First-principles data

formula	space group	system	method	average volume per atom [Å3/atom]	lab value
SnCu₃	P6₃/mmc	+3% uniaxial strain along [1-100]	r2SCAN+D3(BJ)-ATM	14.0	unstrained SnCu3 (Cmcm): volume = 14.29 Å³/atom (293 K, diffraction)
In₃TeSeS	Cm	at 3 GPa	r2SCAN+D3(BJ)	28.2	-